zhangpeishanite (BaFCl), substitutional Te on the Cl site (Te_Cl), site fraction 1/8 by DFT (PBE) -> lattice constant a 4.488 Å, lattice constant c 7.449 Å, mean distance from the doped site to its 9 nearest neighbours 3.440 Å, change in volume per atom 3.463 %
orthorhombic NbAl (Cmmm), substitutional Zn on the Al site (Zn_Al) (site 2 of 2), 5.56% Zn substitution by DFT (PBEsol) -> lattice constant a 3.996 Å, lattice constant b 12.85 Å, lattice constant c 3.828 Å, mean distance from the doped site to its 12 nearest neighbours 2.855 Å, change in volume per atom -0.259 %
monoclinic BaSr3Cu2O6 (C2), substitutional Li on the Cu site (Li_Cu) (site 1 of 2), 16.7% Li substitution by DFT (PBEsol) -> lattice constant a 5.323 Å, lattice constant b 12.68 Å, lattice constant c 5.315 Å, mean distance from the doped site to its 4 nearest neighbours 2.072 Å, change in volume per atom -0.099 %
rhombohedral VCo2Ni (R-3m) by DFT (r2SCAN) (remark: doubtful) -> lattice constant a 4.984 Å, lattice constant c 18.21 Å, density 8.678 g/cm³, mean distance to the nearest neighbour 2.436 Å, mean distance from V to its 12 nearest neighbours 2.496 Å
Hf2ZrWC4 (C2/m) by DFT (PBEsol) -> lattice constant a 10.68 Å, lattice constant b 3.211 Å, lattice constant c 5.560 Å, density 12.04 g/cm³, mean distance to the nearest neighbour 2.237 Å, β of the conventional cell 100.1 °
tetragonal iron trigallide (P42/mnm), substitutional Mn on the Fe site (Mn_Fe), 25% Mn substitution by DFT (PBEsol) -> lattice constant a 6.195 Å, lattice constant c 6.547 Å, mean distance from the doped site to its 9 nearest neighbours 2.454 Å, change in volume per atom 0.800 %
tetragonal InGa6YN8 (P-42m), substitutional Co on the Ga site (Co_Ga) (site 1 of 3), site fraction 1/12 by DFT (PBE) -> lattice constant a 4.691 Å, lattice constant c 9.446 Å, mean distance from the doped site to its 4 nearest neighbours 1.986 Å, change in volume per atom -0.209 %
Cd3SSe2 (P-3m1) by DFT (PBE) -> lattice constant a 3.991 Å, lattice constant c 9.796 Å
CuPt-ordered InGaSb2 (R3m) by DFT (PBE) -> lattice constant a 4.543 Å, lattice constant c 22.29 Å, density 5.353 g/cm³, mean distance to the nearest neighbour 2.739 Å, shortest distance between two atoms 2.690 Å
TiIrO4 (Cmmm), In substituting for Ir, 1 in 4 by DFT (PBE) -> lattice constant a 6.562 Å, lattice constant b 6.590 Å, lattice constant c 3.100 Å, mean distance from the doped site to its 6 nearest neighbours 2.142 Å, change in volume per atom 2.368 %
tetragonal MgZnSnSe4 (I-4) by DFT (PBEsol) -> lattice constant a 5.772 Å, lattice constant c 11.11 Å
monoclinic antimony sulfide (C2/m) by PBE+D3(BJ) -> lattice constant a 14.02 Å, lattice constant b 3.796 Å, lattice constant c 9.003 Å
corundum-type indium(III) oxide (R-3c) by DFT (PBEsol) -> lattice constant a 5.517 Å, lattice constant c 14.54 Å, density 7.220 g/cm³, mean distance to the nearest neighbour 2.132 Å, shortest distance between two atoms 2.132 Å; vs measured: a = 5.483, c = 14.493 Å (powder XRD), density = 7.31 g/cm³ (rhombohedral, calculated from the unit cell)
trigonal W2MoCrN4 (P-3m1), substitutional S on the N site (S_N) (next to 3 Cr and 3 W), site fraction 1/16 by DFT (PBEsol) (remark: doubtful) -> lattice constant a 2.848 Å, lattice constant c 11.13 Å, mean distance from the doped site to its 6 nearest neighbours 2.270 Å, change in volume per atom 2.694 %
2H-tungsten diselenide (P63/mmc), substitutional As on the Se site (As_Se), site fraction 1/16 by PBE+D3(BJ) -> lattice constant a 3.286 Å, lattice constant c 12.59 Å, mean distance from the doped site to its 3 nearest neighbours 2.529 Å, change in volume per atom -0.881 %
triclinic Ga3Al3AsP5 (P1), substitutional Pb on the Al site (Pb_Al) (site 1 of 3), site fraction 1/9 by DFT (PBE) -> lattice constant a 5.589 Å, lattice constant b 6.848 Å, lattice constant c 7.908 Å, mean distance from the doped site to its 4 nearest neighbours 2.702 Å, change in volume per atom 2.553 %
hexagonal molybdenum disilicide by DFT (PBE) -> lattice constant a 4.613 Å, lattice constant c 6.612 Å; vs measured: a = 4.642, c = 6.529 Å (hexagonal C40, metastable phase)
orthorhombic Ga3AlP4 (Pmm2) by DFT (PBEsol) -> lattice constant a 3.851 Å, lattice constant b 7.707 Å, lattice constant c 5.439 Å
trigonal In5AlN6 (P3m1), substitutional S on the N site (S_N) (site 4 of 6), site fraction 1/24 by DFT (PBE) -> lattice constant a 3.528 Å, lattice constant c 17.32 Å, mean distance from the doped site to its 4 nearest neighbours 2.483 Å, change in volume per atom 2.614 %
trigonal CoNi2Si6 (P-3m1) by DFT (PBEsol) -> lattice constant a 3.766 Å, lattice constant c 9.324 Å
pyrite-type iridium dioxide, substitutional Cr on the Ir site (Cr_Ir), site fraction 1/8 by DFT (r2SCAN) -> lattice constant a 4.866 Å, mean distance from the doped site to its 6 nearest neighbours 1.976 Å, change in volume per atom -0.882 %
monoclinic GeSi15 (Cm) by DFT (r2SCAN) -> lattice constant a 17.65 Å, lattice constant b 3.859 Å, lattice constant c 12.73 Å
chalcopyrite lithium indium sulfide (I-42d) by DFT (r2SCAN) -> lattice constant a 5.699 Å, lattice constant c 11.22 Å
tetragonal Sr2HfTiO6 (I4/m), substitutional Sn on the Ti site (Sn_Ti), site fraction 1/4 by DFT (PBEsol) -> lattice constant a 5.625 Å, lattice constant c 8.089 Å, mean distance from the doped site to its 6 nearest neighbours 2.038 Å, change in volume per atom 1.465 %
rhombohedral MgSnSb2 (R3m), substitutional B on the Sn site (B_Sn), site fraction 1/7 by DFT (r2SCAN) -> lattice constant a 4.533 Å, lattice constant c 22.45 Å, mean distance from the doped site to its 4 nearest neighbours 2.366 Å, change in volume per atom -4.371 %
MgZnAl4S8 (I-4m2), Ge substituting for Al, 1 in 8 by DFT (PBEsol) -> lattice constant a 7.143 Å, lattice constant c 10.12 Å, mean distance from the doped site to its 6 nearest neighbours 2.506 Å, change in volume per atom 0.965 %
trigonal ZrTi2N3 (P-3m1) by DFT (PBE) -> lattice constant a 3.092 Å, lattice constant c 7.561 Å
Ga3P2As (Imm2) by DFT (PBEsol) -> lattice constant a 3.898 Å, lattice constant b 11.69 Å, lattice constant c 5.505 Å
cubic triiron silicide (Pm-3m) by DFT (PBE) -> lattice constant a 3.583 Å, density 7.061 g/cm³, mean distance to the nearest neighbour 2.534 Å, shortest distance between two atoms 2.534 Å; vs measured: Fe3Si (Fm-3m): density = 7.191 g/cm³ (single crystal, 293 K)
trigonal WSSe (P3m1), substitutional As on the S site (As_S) (site 2 of 4), site fraction 1/12 by r2SCAN+D3(BJ) -> lattice constant a 3.245 Å, lattice constant c 25.24 Å, mean distance from the doped site to its 3 nearest neighbours 2.539 Å, change in volume per atom -0.168 %
tetragonal Pt2CuAl (P4/mmm), substitutional Pb on the Al site (Pb_Al), site fraction 1/8 by DFT-LDA -> lattice constant a 3.926 Å, lattice constant c 3.528 Å, mean distance from the doped site to its 12 nearest neighbours 2.764 Å, change in volume per atom 2.411 %
trigonal Li3Sc2AlAs3I3 (P31m) by DFT (PBE) -> lattice constant a 6.954 Å, lattice constant c 7.183 Å, density 4.102 g/cm³, mean distance to the nearest neighbour 2.660 Å, shortest distance between two atoms 2.438 Å